Simulation summary

- tetragonal ordered TiSi0.75Ge0.25Te (I-42m): LDA (remark: doubtful: the average over energy may be far from the value at the Fermi level itself, and can even change the other way) electronic DOS in a window of about ±0.4 eV centered on the Fermi energy 0.335 states/eV per atom
- rhombohedral ordered VGe0.75Sn0.25 (R3m): r2SCAN volume per atom 18.1 Å3/atom
- cubic MgZrCo4 (F-43m): AM05 volume per atom 12.8 Å3/atom
- orthorhombic Si7C (Pmm2), under uniaxial strain of -1.2% in the [010] direction: r2SCAN lowest optical phonon frequency at Γ (imaginary shown as negative) 137.0 cm-1
- tetragonal ordered KLiS0.5Se0.5 (P4mm): r2SCAN direction-averaged optical dielectric constant 3.561, long-wavelength refractive index n∞ averaged over polarisation directions 1.887, birefringence Δn (ne − no) -0.034
- SrCa5P3At3 (Cm), at 3 GPa: r2SCAN volume per atom 29.5 Å3/atom
- tetragonal Zn3SSe2 (I-4m2): HSE06 theoretical min. direct gap 2.564 eV
- monoclinic Be2ZnSe3 (Cc), +3.6% equibiaxial strain in (001), other strain components zero: HSE06 theoretical band gap 3.52 eV
- monoclinic SnMoS4 (Cm), +3% isotropic strain within the (100) plane: rVV10 (remark: without LO-TO splitting) top zone-centre optical mode 350 cm-1
- triclinic As4Se7 (P-1): HLE17 electronic DOS in a window of about ±0.4 eV centered on the Fermi energy 0.308 states/eV per atom
- orthorhombic Cu2Si (Immm): N12 heat of formation -0.13 eV atom⁻¹
- rhombohedral Co3PtAl4 (R3): PBEsol+DMFT largest persistent d-electron local moment in the paramagnet 0.317 Bohr magnetons, largest instantaneous d-shell moment m_inst 1.374 Bohr magnetons, quasiparticle mass renormalization 1.544
- triclinic CsYIn2I4Br2 (P1), under uniaxial strain of +2% in the [001] direction: HSE06 theoretical min. direct gap 3.084 eV
- cubic K3BiTe4 (I-43m): r2SCAN volume per atom 39.3 Å3/atom
- rhombohedral cadmium metagermanate (CdGeO3) (R-3c): PBEsol bulk modulus B 198 GPa
- orthorhombic Rb2Cu2HfS4 (C222), under uniaxial strain of +3% in the [001] direction, other dimensions fixed: r2SCAN lowest optical phonon frequency at Γ (imaginary shown as negative) 48.82 cm-1
- anti-K2NiF4-type Ca4As2O: PBEsol (remark: without LO-TO splitting) top zone-centre optical mode 430 cm-1
- tetragonal SnMg3O4 (P-4m2): HSE06 lowest optical phonon frequency at Γ (imaginary shown as negative) -162.1 cm-1
- monoclinic sodium ozonide (NaO3) (P2_1), at 10 GPa: PBEsol (remark: without LO-TO splitting) top zone-centre optical mode 1087 cm-1
- orthorhombic potassium metaaluminate (KAlO2) (Pna2_1): MACE-MPA-0 (machine-learned potential) heat of formation -2.70 eV atom⁻¹ [expt.: KAlO2 (Pbca): formation enthalpy -1141 kJ/mol (298 K)]
- Ta3Cr (P4/mmm), +2% biaxial strain in the (100) plane: MS1 volume per atom 16.4 Å3/atom
- rhombohedral ordered HgSe0.8Te0.2 (R3m): r2SCAN+rVV10 volume per atom 30.1 Å3/atom
- t-hafnium dioxide, at 7.5 GPa: r2SCAN (remark: without LO-TO splitting) top zone-centre optical mode 707 cm-1 [expt.: HfO2 (P21/c) at ambient pressure: highest zone-centre phonon 773 cm⁻¹ (Raman scattering)]
- hexagonal Pt5In (P-62m), -1.6% isotropic strain within the (0001) plane: PET-OMat-S (machine-learned potential) volume per atom 16.1 Å3/atom
- CuCl3 (C2/m), -3.6% uniaxial strain along [001]: r2SCAN+D4 volume per atom 21.4 Å3/atom
- rhombohedral CaPt5Bi6 (R32): HSE06 electronic DOS in a window of about ±0.4 eV centered on the Fermi energy 0.343 states/eV per atom, ω_max(Γ) of the simulation cell 151.2 cm-1
- In2Al3P4Sb (R3m), -1% biaxial strain in the (11-20) plane: r2SCAN+D3(BJ) theoretical min. direct gap 1.062 eV
- rhombohedral WTi5 (R32), at the lattice parameters of WAl5: PBEsol (remark: without LO-TO splitting) top zone-centre optical mode 337 cm-1
- Ag2CdSiSe3Te (Cm), +3% biaxial strain in the (100) plane: r2SCAN (remark: without LO-TO splitting) top zone-centre optical mode 381 cm-1
- tetragonal CaLaSe2 (P4/mmm): r2SCAN ρ0λ within the basal plane 19.69 10⁻¹⁶ Ω m², ρλ product along [001] 23.09 10⁻¹⁶ Ω m²
- Nb2AlC (R-3m), +3% biaxial strain in the (0001) plane: r2SCAN theoretical band gap 0.00 eV [expt.: unstrained Nb2AlC (MAX phase, P63/mmc): band gap 0 eV (a metal, no gap)]
- triclinic ordered Al1.5Ga0.5S3 (P1): HSE06 theoretical band gap 3.56 eV